According to optB88-vdW, HfSe3 (space group P21/m) has a theoretical smallest valence-to-conduction band gap at the same k-point of 0.512 eV.
At the hybrid DFT (HSE06) level, Au2CdSiSe3Te (space group Cm) shows an average distance between Se and its 3 nearest neighbours of 2.477 Å.
At the MACE-MPA-0 (machine-learned potential) level, ordered In0.5Al0.5P0.25Sb0.25As0.5 (space group Pm) shows a longitudinal sound velocity vl (polycrystalline) of 4.615 km/s, a S-wave velocity of the polycrystalline material of 2.420 km/s and a θD from elastic constants of 268.9 K.
At the PET-MAD-S 1.6 (machine-learned potential) level, VTa3Hf2C4 (space group C2) shows a mean atomic volume of 13 Å^3/atom.
According to HSE12, strontium magnesium molybdenum oxide (space group I4/m) has a theoretical smallest valence-to-conduction band gap at the same k-point of 4.092 eV. When it is measured, the band gap is 2.7 eV (powder, diffuse reflectance).
At the DFT (r2SCAN) level, ordered Mg0.5Zn0.25Cd0.25Se (space group Cm) (+2% biaxial strain in the (010) plane) shows a distance from Se to its farthest first-shell neighbor of 2.682 Å and a relative change in the (010) interplanar spacing of -1.642 %.
According to DFT-PBEsol, In4Sc3Lu (space group I4/mmm) has a compression modulus of 72 GPa.
According to MACE-MPA-0 (machine-learned potential), Mg2CdHgS3Se (space group Pm) has a minimum optical phonon frequency ω_min at the Γ point (imaginary modes negative) of 31.14 1/cm.
According to TASK, ordered Mg0.2Hg0.2Zn0.6Te (space group R3m) has a theoretical smallest valence-to-conduction band gap at the same k-point of 1.422 eV.
According to DFT-PBEsol, InGa4Al3N8 (space group R3m) has a S-wave velocity of the polycrystalline material of 4.297 km/s and a θD from elastic constants of 630.8 K.
According to GAM, AuRb2I (space group R-3m) has an electron effective mass of 0.37 m₀.
According to hybrid DFT (HSE06), In2GaAlAs4 (space group R3m) has a theoretical Eg of 0.8 eV.
According to DFT-PBEsol, CaNaP (space group P-62m) (remark: doubtful) has a static dielectric constant ε0 of 21.
According to hybrid DFT (HSE06), Cu3AsSe4 (space group P-43m) has a minimum optical phonon frequency ω_min at the Γ point (imaginary modes negative) of 55.89 1/cm.
At the DFT (r2SCAN) level, Y2ScZrP4 (space group P2/m) shows a mean atomic volume of 21 Å^3/atom.
According to WC, CaInAlF6 (space group P312) has a mean atomic volume of 17 Å^3/atom.
At the PET-OMat-S (machine-learned potential) level, Sc3Co2Ga (space group P4/mmm) shows a mean atomic volume of 17 Å^3/atom.
According to hybrid DFT (HSE06), LaPtNiZn (space group R3m) has an E_form of -0.7 eV/atom.
At the MACE-MPA-0 (machine-learned potential) level, Na3Au2Br (space group P4/mmm) (remark: without LO-TO splitting) shows a top zone-centre optical mode of 182 1/cm.
At the DFT (r2SCAN) level, Pt2Ta (space group Immm) (at 6 GPa) shows a distance from Ta to its farthest first-shell neighbor of 2.847 Å and a dilatation ΔV/V of -2.069 %.
According to DFT (r2SCAN), Mn2SrSb2 (space group P-3m1) (-1% biaxial strain in the (0001) plane) (remark: not the ground state; doubtful: it relaxed to a cell whose proportions differ from the given one's by over 8%) has an average DOS within approximately ±0.2 eV of the Fermi level of 0.267 states/eV per atom, a degree of spin polarisation around EF of -58.27 %, a maximum local spin moment of 4.564 Bohr magnetons, a strain energy of 1.841 meV atom⁻¹ and a mean biaxial stress (tension positive) of -0.978 GPa.
At the PET-MAD-S 1.6 (machine-learned potential) level, TaNb2C2 (space group Immm) shows a compression modulus of 205 GPa.
According to DD-r2SCANH, osmium(VIII) oxide (space group I-42m) (at 8 GPa) has a theoretical smallest valence-to-conduction band gap at the same k-point of 5.468 eV.
According to DFT-PBEsol, NaMgVO4 (space group Cmcm) has an E_form of -2.5 eV/atom.